First-principles data

compound; symmetry; system; measured; functional; remark; result
AlNbN₂; P3m1; -; -; PBE; -; "near-Fermi-level density of states (DOS, window half-width ≈ 0.2 eV) 0.446 states/eV per atom; mean magnitude of the group velocity on the Fermi surface 3.029 10⁵ m/s; directionally averaged bare plasma frequency 3.156 eV; free-carrier plasma energy in the ab plane 3.211 eV; Drude plasma frequency for light polarized along c 3.043 eV; direction-averaged ρλ 16.81 10⁻¹⁶ Ω m²"
AlAgCl₂Br₂; Cm; -; -; PBE+D3(BJ); -; mean distance between the silver site and the 5 closest atoms 2.797 Å
Ru5Rh; P-3m1; -; -; PBEsol; -; cell volume per atom 13.3 A^3/atom
Ti₅HfN₆; P2/m; -3.6% isotropic strain within the (001) plane; -; MS2; -; cell volume per atom 9.4 A^3/atom
SnBe4SSe4; Imm2; -; -; r2SCANh; -; computed direct band gap 1.505 eV
MgGeO₃; R32; -; MgGeO3 (R-3): highest zone-centre phonon = 719 cm⁻¹ (powder, 293 K, Raman spectroscopy); PBEsol; without LO-TO splitting; maximum zone-center phonon frequency (no LO-TO splitting) 705 cm-1
Li4CuAsF3; P6/mmm; +2.25% uniaxial strain along [0001], other dimensions held; -; PBEsol; -; "near-Fermi-level density of states (DOS, window half-width ≈ 0.2 eV) 0.454 states/eV per atom; strain energy per atom 1.780 meV/atom"
InCuO₂; P6̄m2; -; -; PW91; -; "near-Fermi-level density of states (DOS, window half-width ≈ 0.2 eV) 0.451 states/eV per atom; mean magnitude of the group velocity on the Fermi surface 2.591 10⁵ m/s; spin polarisation near the Fermi level -52.15 %; maximum atom-resolved spin moment 0.196 μ_B"
Gd2O2Se; P-3m1; +1.5% uniaxial strain along [0001], other dimensions held; -; SCAN; -; net magnetic moment μ 2.80 μB per atom
ZnCu₂Ni; P4/mmm; +1.6% biaxial strain in (001), no Poisson relaxation; -; PBEsol; -; "average distance from each atom to its closest neighbor 2.544 Å; shortest bond length from Ni to its first coordination sphere 2.544 Å; maximum first-shell Ni–neighbour separation r_max 2.562 Å"
In₅PAs₄; I4̄m2; +1.5% isotropic strain within the (001) plane; -; PET-OMat-S+D3(BJ) (machine-learned potential); -; "strain energy per atom 2.776 meV/atom; mean in-plane stress (negative in compression) 1.048 GPa"
Pb₃Sn₂Si₃; P3m1; -; -; MACE-MPA-0 (machine-learned potential); -; formation energy per atom 0.33 eV atom⁻¹
FeSi2; P4/mmm; -; -; PBEsol; -; "near-Fermi-level density of states (DOS, window half-width ≈ 0.2 eV) 0.379 states/eV per atom; mean magnitude of the group velocity on the Fermi surface 2.325 10⁵ m/s"
hexagonal LiI; -; +2.4% isotropic strain within the (0001) plane; LiI (P63mc): optical gap = 6.12 eV (film, exciton spectrum); HSE06@PBE; -; computed electronic band gap 5.07 eV
TiSnPb₂O₆; R3m; +2% biaxial strain in (0001), no Poisson relaxation; -; PBE; -; "average distance from each atom to its closest neighbor 2.091 Å; shortest bond length from O to its first coordination sphere 1.922 Å; maximum first-shell O–neighbour separation r_max 2.193 Å"
distorted inverse spinel VCuLiO₄; -; -4.5% isotropic strain within the (010) plane; -; MACE-MPA-0 (machine-learned potential); -; "strain energy per atom 20.48 meV/atom; mean in-plane stress (negative in compression) -7.171 GPa"